Computed values

## NiPtCo2Cu2 (space group P4/mmm), (001)-plane biaxial strain: +1%
SevenNet-l3i5 (machine-learned potential) results
remark: without LO-TO splitting
highest Γ-point phonon frequency: 304 1/cm

## hexagonal diamond elemental silicon, (11-20)-plane biaxial strain: +1%
PET-OMAD-S (machine-learned potential) results
remark: without LO-TO splitting
highest Γ-point phonon frequency: 494 1/cm
experiment: unstrained Si (4-layer polytype, P63/mmc): highest zone-centre phonon 516 cm⁻¹ (powder, Raman at room temperature)